DFT results

Compound; Space group; Case; Theory; Remark; Result; experimental value
Ba5Co5O14; P-3m1; -; r2SCAN+rVV10; doubtful; calculated widest gap in the density of states around E_F 0.333 eV; -
wurtzite-stannite Cu2HgSiS4; -; Fe atom occupying a Cu lattice site (Fe_Cu), 1/8 substitution; DFT (r2SCAN); -; "calculated widest gap in the density of states around E_F 0.470 eV; calculated E_LUMO − E_HOMO 0.000 eV"; -
Ag2PbSnCl6; R3; neutral Cl vacancy (site 1 of 2), 30-atom cell; DFT (r2SCAN); -; "calculated widest gap in the density of states around E_F 1.336 eV; calculated E_LUMO − E_HOMO 0.528 eV"; -
Cs2KIrF6; Fm-3m; Cd atom occupying an Ir lattice site (Cd_Ir), 1/4 substitution; r2SCAN+rVV10; doubtful: the run may have ended in a false, metastable or unconverged electronic or spin state; "calculated widest gap in the density of states around E_F 3.017 eV; calculated E_LUMO − E_HOMO 0.000 eV"; -
In6Al2P7Sb; R3m; neutral P-on-In antisite (site 4 of 6), 48-atom cell; LC-ωPBE; -; "calculated widest gap in the density of states around E_F 4.879 eV; calculated E_LUMO − E_HOMO 4.879 eV"; -
tetragonal lead(II) oxide; -; Cd atom occupying a Pb lattice site (Cd_Pb), 1/16 substitution; DFT (r2SCAN); -; "calculated widest gap in the density of states around E_F 1.768 eV; calculated E_LUMO − E_HOMO 1.768 eV"; undoped PbO (tetragonal, P4/nmm): band gap 1.9 eV (indirect)
Ag2CuPS4; I-4; -; GW (G0W0@r2SCAN); -; "calculated widest gap in the density of states around E_F 2.063 eV; calculated E_LUMO − E_HOMO 2.063 eV"; -
YBiO2I2; -; Br atom occupying an I lattice site (Br_I) (next to 1 Bi, 4 I, 4 O and 4 Y) in a sheet, 1/8 substitution; hybrid DFT (HSE06); -; "calculated widest gap in the density of states around E_F 2.706 eV; calculated E_LUMO − E_HOMO 2.706 eV"; -
CsPSSe2; Immm; -; hybrid DFT (HSE06); -; "calculated widest gap in the density of states around E_F 2.352 eV; calculated E_LUMO − E_HOMO 2.352 eV"; -
KRuTeO6; P312; neutral K self-interstitial (K_i), 27-atom supercell; hybrid DFT (HSE06); not the ground state; "calculated widest gap in the density of states around E_F 1.218 eV; calculated E_LUMO − E_HOMO 0.113 eV; total magnetization of the cell 8 μB; maximum spin magnetic moment on a single atom 1.800 μB"; -
rhombohedral bismuth telluride; -; Se atom occupying a Te lattice site (Se_Te) (6-fold site), 1/21 substitution; HSE06+D3(BJ); -; "calculated widest gap in the density of states around E_F 0.660 eV; calculated E_LUMO − E_HOMO 0.660 eV"; undoped Bi2Te3 (R-3m): band gap 0.15 eV (300 K)
Y3Ag3SnSe8; R-3m; Pt atom occupying an Ag lattice site (Pt_Ag), 1/6 substitution; DFT (LDA); -; "calculated widest gap in the density of states around E_F 0.310 eV; calculated E_LUMO − E_HOMO 0.000 eV"; -
Cs2InCl5; I4mm; Ga atom occupying an In lattice site (Ga_In), 1/4 substitution; DD-r2SCANH; -; "calculated widest gap in the density of states around E_F 6.861 eV; calculated E_LUMO − E_HOMO 6.861 eV"; -
Cd5Zn3S8; P3m1; neutral Cd-site vacancy (V_Cd) (site 4 of 5), 48-atom supercell; SOGGA; -; "calculated widest gap in the density of states around E_F 0.992 eV; calculated E_LUMO − E_HOMO 0.000 eV"; -
ZrSHCl; R3m; neutral S-site vacancy (V_S), 28-atom supercell; DD-RSH-CAM; -; "calculated widest gap in the density of states around E_F 1.682 eV; calculated E_LUMO − E_HOMO 1.232 eV"; -
W3MoSSe7; Pm; Bi atom occupying a Se lattice site (Bi_Se) (site 6 of 7), 1/14 substitution; DD-r2SCANH; -; "calculated widest gap in the density of states around E_F 0.869 eV; calculated E_LUMO − E_HOMO 0.000 eV"; -
Cd3S2Se; R3; As atom occupying a Se lattice site (As_Se) (site 2 of 2), 1/4 substitution; DFT (PBEsol); -; "calculated widest gap in the density of states around E_F 0.578 eV; calculated E_LUMO − E_HOMO 0.000 eV"; -
In6GaP6Sb; Cm; neutral Sb on the In site (Sb_In) (site 6 of 6), 42-atom supercell; SCAN0; doubtful: the run may have ended in a false, metastable or unconverged electronic or spin state; "calculated widest gap in the density of states around E_F 0.779 eV; calculated E_LUMO − E_HOMO 0.779 eV"; -
Li3RhH4; Cmcm; -; MS2; -; "calculated widest gap in the density of states around E_F 0.294 eV; calculated E_LUMO − E_HOMO 0.294 eV"; -
wurtzite cadmium selenide; P6_3mc; Bi atom occupying a Cd lattice site (Bi_Cd), 1/18 substitution; hybrid DFT (HSE06); -; "calculated widest gap in the density of states around E_F 1.567 eV; calculated E_LUMO − E_HOMO 0.000 eV"; undoped CdSe (P63mc): band gap 1.8 eV (0 K)
KNa2AsI6; R3; -; vdW-DF-C09; -; "calculated widest gap in the density of states around E_F 2.464 eV; calculated E_LUMO − E_HOMO 2.464 eV"; -
GeSi3C3Sn; C2; N atom occupying a C lattice site (N_C) (site 4 of 4), 1/12 substitution; DFT (r2SCAN); -; "calculated widest gap in the density of states around E_F 0.290 eV; calculated E_LUMO − E_HOMO 0.000 eV"; -
Sn3Si5; I-42m; -; DFT (PBEsol); -; "calculated widest gap in the density of states around E_F 0.440 eV; calculated E_LUMO − E_HOMO 0.440 eV"; -
In2GaBP4; Pm; neutral F interstitial (F_i), 32-atom supercell; hybrid DFT (HSE06); -; "calculated widest gap in the density of states around E_F 1.166 eV; calculated E_LUMO − E_HOMO 0.000 eV"; -
La2YIn3Te6; C2/m; neutral Te interstitial, 36-atom cell; hybrid DFT (HSE06); -; "calculated widest gap in the density of states around E_F 0.691 eV; calculated E_LUMO − E_HOMO 0.691 eV"; -
HfTiSnS6; P3m1; -; OFR2; -; "calculated widest gap in the density of states around E_F 0.603 eV; calculated E_LUMO − E_HOMO 0.603 eV"; -
Re2SeTe3; P-1; neutral Te interstitial, 36-atom cell; PBE0; -; "calculated widest gap in the density of states around E_F 1.086 eV; calculated E_LUMO − E_HOMO 1.086 eV"; -
Ga5Al2Sb7; Cm; Cd atom occupying a Ga lattice site (Cd_Ga) (site 2 of 5), 1/15 substitution; hybrid DFT (HSE06); -; "calculated widest gap in the density of states around E_F 0.664 eV; calculated E_LUMO − E_HOMO 0.000 eV"; -
silver tricyanomethanide; Cm; Se atom occupying a C lattice site (Se_C) (site 3 of 3), 1/16 substitution; N12-SX; -; "calculated widest gap in the density of states around E_F 1.804 eV; calculated E_LUMO − E_HOMO 1.757 eV"; -
kagome-staircase nickel orthovanadate; -; Zn atom occupying a vanadium lattice site (Zn_V), 1/4 substitution; hybrid DFT (HSE06); -; "calculated widest gap in the density of states around E_F 0.768 eV; calculated E_LUMO − E_HOMO 0.768 eV; total magnetization of the cell 9 μB; maximum spin magnetic moment on a single atom 1.683 μB"; undoped Ni3V2O8 (Kagome staircase, commensurate antiferromagnetic state, Cmce): band gap 2.35 eV (single crystal, 1.6 K, optical absorption)
InSbSe3; -; neutral Se-site vacancy (V_Se) (next to 1 In and 2 Sb) in a sheet, 20-atom supercell; HSEsol; doubtful; calculated widest gap in the density of states around E_F 0.390 eV; -
La2STe2; Cmc2_1; Se atom occupying a Te lattice site (Se_Te) (10-fold site), 1/12 substitution; r2SCAN+D3(BJ)-ATM; -; "calculated widest gap in the density of states around E_F 1.583 eV; calculated E_LUMO − E_HOMO 1.583 eV"; -